{"formula": "Mo3ReS6Se2", "sg": "P3m1", "xc": "r2SCAN meta-GGA", "theoretical band gap E_g [eV]": 0.0}
{"formula": "CrReO4", "sg": "Immm, no. 71", "case": "+0.75% [001] uniaxial strain", "xc": "DFT (PBE)", "theoretical band gap E_g [eV]": 0.0}
{"formula": "silica", "sg": "I4_1/amd, no. 141", "case": "-1.6% [100] uniaxial strain", "xc": "DFT (PBE)", "theoretical band gap E_g [eV]": 5.9, "measured": "unstrained SiO2 (amorphous, fused silica): band gap = 9.0 eV (298 K)"}
{"formula": "ordered Cd0.5Zn0.5S0.75Se0.25", "sg": "P3m1, no. 156", "case": "+1.5% biaxial strain parallel to (0001)", "xc": "B3LYP", "theoretical band gap E_g [eV]": 2.2}
{"formula": "beryllium", "sg": "P6_3/mmc, no. 194", "xc": "vdW-DF", "theoretical band gap E_g [eV]": 0.0, "measured": "band gap = 0 eV (a metal, no gap)"}
{"formula": "GaAl3O6", "sg": "R-3", "case": "-3% uniaxial strain along [0001]", "xc": "DFT (PBEsol)", "theoretical band gap E_g [eV]": 4.8, "measured": "GaAl3O6 (alloy, R-3c): band gap = 7.88 eV (film, XPS energy-loss onset)"}
{"formula": "lithium hexafluorohafnate", "sg": "P-31m, no. 162", "xc": "GW (G0W0 from PBE)", "theoretical band gap E_g [eV]": 11.7}
{"formula": "SnO", "sg": "Pmn21", "xc": "rev-vdW-DF2", "theoretical band gap E_g [eV]": 1.4, "measured": "SnO (P4/nmm): band gap = 0.7 eV (indirect, optical absorption)"}
{"formula": "ordered Sn0.5Ge0.25Si0.25", "sg": "P-4m2, no. 115", "xc": "r2SCAN+rVV10", "theoretical band gap E_g [eV]": 0.3}
{"formula": "pyrochlore cadmium pyrotantalate", "xc": "WC", "theoretical band gap E_g [eV]": 2.0, "measured": "band gap = 3.35 eV"}
{"formula": "W3NbS8", "sg": "Pmm2, no. 25", "case": "+1% biaxial strain parallel to (010)", "xc": "PBE+D3(BJ)", "theoretical band gap E_g [eV]": 0.0}
{"formula": "SnZrBa2O6", "sg": "P4/mmm, no. 123", "xc": "HSE06@PBE", "theoretical band gap E_g [eV]": 3.5, "measured": "BaZr0.5Sn0.5O3 (alloy, Pm-3m): band gap = 4.2 eV (UV-vis diffuse reflectance at room temperature)"}